Simulation summary

Calculations on Ba7CuIr8F48 (space group P1) with DFT-HSE06 yield a theoretical bandgap of 1.01 eV.

Calculations on Li2MgSnSe4 (space group P2_12_12_1, #19) with DFT-HSE06 yield a theoretical bandgap of 2.40 eV. Experiment gives Li2MgSnSe4 (orthorhombic diamond-like, Pmn21) a band gap of 2.62 eV (powder, 300 K, UV-vis-NIR diffuse reflectance).

Calculations on Cs3Ga13As10 (space group Pm-3, #200) with DFT-HSE06 yield a theoretical bandgap of 0.24 eV.

Calculations on RaSnO3 (space group P63/mmc) with DFT-HSE06 yield a theoretical bandgap of 2.90 eV.

With r2SCAN+rVV10, we obtain for CsMgAlS3 (space group C222_1, #20) (no spin) a theoretical bandgap of 3.84 eV.

Calculations on antifluorite Rb2O with DFT-HSE06 yield a theoretical bandgap of 2.78 eV.

Calculations on Ag8AuV7F48 (space group C2/m, #12) with DFT-r2SCAN yield a theoretical bandgap of 1.00 eV.

With DFT-HSE06, we obtain for Ru2GaAs (space group P2_1, #4) a theoretical bandgap of 0.48 eV.

Calculations on V2S3 (space group P2_1/m, #11) with DFT-HSE06 yield a theoretical bandgap of 1.09 eV.

With DFT-r2SCAN, we obtain for K2NiS2 (space group Immm) a theoretical bandgap of 0.95 eV.

Calculations on Sr2LaAlO5 (space group Pbcm) with DFT-HSE06 yield a theoretical bandgap of 5.57 eV.

Calculations on Zr6O11 (space group Pmm2, #25) with DD-RSH-CAM with spin-orbit coupling yield a theoretical bandgap of 1.43 eV.

Calculations on CuAlSiTe4 (space group I-4, #82) with r2SCAN+rVV10 yield a theoretical bandgap of 0.69 eV.

With DFT-HSE06, we obtain for CuCd2AlTe4 (space group I-42m, #121) a theoretical bandgap of 1.79 eV.

With DFT-r2SCAN, we obtain for Hf2Ti (space group P-6m2, #187) a theoretical bandgap of 0.00 eV.

Calculations on Mg23CdN16 (space group P1) with r2SCANh yield a theoretical bandgap of 2.59 eV.

Calculations on perovskite YTiO3 (space group Pnma) with DFT-HSE06 yield a theoretical bandgap of 2.08 eV. Experimentally, YTiO3 (Pnma) has a band gap of 1.0 eV (Mott gap, approximate).

Calculations on KIn3CrMo11S12 (space group P1) with r2SCAN+rVV10 yield a theoretical bandgap of 0.19 eV.

With DFT-HSE06, we obtain for SrLaMgFeO6 (space group R3) a theoretical bandgap of 2.26 eV.

Calculations on Fe2GaV3O12 (space group P-1, #2) with r2SCAN+U yield a theoretical bandgap of 2.67 eV.

With r2SCAN+rVV10, we obtain for Ag2Zn11Al3 (space group P-6m2, #187) a theoretical bandgap of 0.00 eV.

Calculations on TlBO2 (space group P4_1, #76) with DFT-HSE06 yield a theoretical bandgap of 3.63 eV.

Calculations on Mg2CdSb2 (space group Ibca) with r2SCANh yield a theoretical bandgap of 1.19 eV.

Calculations on Si4O7Te (space group P-62c, #190) with DFT-HSE06 yield a theoretical bandgap of 3.73 eV.

With DFT-HSE06, we obtain for ordered Mg0.2Zn0.8S (space group P3m1, #156) a theoretical bandgap of 3.15 eV.

Calculations on Mn2SnO6 (space group P-31m, #162) with DFT-HSE06 yield a theoretical bandgap of 3.04 eV.

With DFT-r2SCAN, we obtain for Sc3Ti3N5 (space group Cm, #8) a theoretical bandgap of 0.00 eV.

Calculations on NaMgWN3 (space group C2/m, #12) with DFT-r2SCAN yield a theoretical bandgap of 1.24 eV.

Calculations on PtGe3O8 (space group C2/m) with DFT-PBEsol yield a theoretical bandgap of 1.47 eV.

Calculations on Sr15Ti16TeO48 (space group Fmm2, #42) with DFT-HSE06 yield a theoretical bandgap of 0.77 eV.

With DD-r2SCANH, we obtain for Na3Al2V3O12 (space group Ia-3d) a theoretical bandgap of 6.29 eV.

With r2SCAN+rVV10, we obtain for Cu2SiSe3 (space group P2_1/c, #14) a theoretical bandgap of 1.13 eV.